DFT results

Ni2GeSi in P4/nmm by HSE06 hybrid DFT (remark: doubtful: it includes the strain energy of another functional's geometry) -> formation energy from the elements -0.4 eV/atom
Pt3Rh2CuAl6 in Cmmm by r2SCAN meta-GGA -> formation energy from the elements -0.9 eV/atom
triniobium aluminide in P4/mmm by PET-OMat-S (machine-learned potential) -> formation energy from the elements -0.2 eV/atom; vs expt.: Nb3Al (Pm-3n): formation enthalpy = -77 kJ/mol (powder, 298 K, Knudsen effusion vapour pressure)
V3Re5 in P4/mmm by DFT (PBEsol) -> formation energy from the elements -0.2 eV/atom
Fe2Pd3Pt3 in Fmmm by DFT-LDA (remark: doubtful: it includes the strain energy of another functional's geometry) -> formation energy from the elements -0.1 eV/atom
In3Ga3PAs5 in R3 by AM05 (remark: doubtful: it includes the strain energy of another functional's geometry) -> formation energy from the elements -0.2 eV/atom
WAl3 in I4/mmm by WC -> formation energy from the elements -0.1 eV/atom
Cd6STe5 in P3m1 by DFT (PBEsol) -> formation energy from the elements -0.4 eV/atom
Ca2Ni3PdGe2P2 in C2 by DFT (PBEsol) -> formation energy from the elements -0.8 eV/atom
RhSi4O10 in P4/ncc by BEEF-vdW -> formation energy from the elements -2.2 eV/atom
NbWCo3 in Cc by GAM (remark: doubtful: it includes the strain energy of another functional's geometry) -> formation energy from the elements 0.2 eV/atom
C10H4N2S2 in P21/c by HSE06+D3(BJ) (remark: doubtful: it includes the strain energy of another functional's geometry) -> formation energy from the elements 0.2 eV/atom
Li6Si in R-3m by DFT (PBEsol) -> formation energy from the elements -0.2 eV/atom
MoCu8 in I4/mmm by DFT (PBEsol) (remark: doubtful: the cells may differ in a second way, such as a distortion that only some of them made, so their differences needn't come from the stated change) -> formation energy from the elements 0.2 eV/atom
Hf6CoSe2 in P-62m by rVV10 -> formation energy from the elements -0.5 eV/atom
PbZrSn2O7 in P21/m by DFT (PBEsol) -> formation energy from the elements -2.1 eV/atom
Cu8Ga in I4/mmm by optPBE-vdW (remark: doubtful: it includes the strain energy of another functional's geometry) -> formation energy from the elements 0.0 eV/atom
Ni2PdIn2 in P3m1 by r2SCAN meta-GGA -> formation energy from the elements -0.2 eV/atom
Mg3In2Si3 in Immm by rSCAN (remark: doubtful: it includes the strain energy of another functional's geometry) -> formation energy from the elements 0.1 eV/atom
BaCu4Sb2 in R-3m by DFT (PBEsol) -> formation energy from the elements -0.3 eV/atom
Ir3Rh3Pt2Al8 in Fmm2, Fmm2 ordering, 57% unlike pairs by PET-MAD-S 1.6 (machine-learned potential) (remark: doubtful: it relaxed to a cell whose proportions differ from the given one's by over 8%) -> formation energy from the elements -1.1 eV/atom
CsLaTe2 in P63/mmc by HSE06 hybrid DFT (remark: doubtful: it includes the strain energy of another functional's geometry) -> formation energy from the elements -1.7 eV/atom
InAlPSb in P-4m2 by r2SCAN meta-GGA -> formation energy from the elements -0.3 eV/atom
Ca2PbCl6 in P-31c by PET-OMAD-S+D3(BJ) (machine-learned potential) -> formation energy from the elements -2.1 eV/atom
La2CuAu3Sb4 in P-4m2 by DFT-LDA (remark: doubtful: it includes the strain energy of another functional's geometry) -> formation energy from the elements -0.5 eV/atom
TiAg3 in Fm-3m by RPA@PBEsol (remark: doubtful: it includes the strain energy of another functional's geometry) -> formation energy from the elements 0.1 eV/atom
Mg2Sc2Ti in I4/mmm by DFT-LDA (remark: doubtful: it includes the strain energy of another functional's geometry) -> formation energy from the elements 0.0 eV/atom
ordered PbS0.2Te0.8 in R-3m by AM05 -> formation energy from the elements -0.4 eV/atom
CaIn2 in R-3m by r2SCAN meta-GGA -> formation energy from the elements -0.3 eV/atom
Au8Zn2In in C2/m by r2SCAN meta-GGA -> formation energy from the elements -0.1 eV/atom
MoV2Ge in Ama2 by mBEEF (remark: doubtful: it includes the strain energy of another functional's geometry) -> formation energy from the elements -0.4 eV/atom
PoCl2 in P4/mmm, started as Pmmm by PET-MAD-S 1.6 (machine-learned potential) -> formation energy from the elements -0.3 eV/atom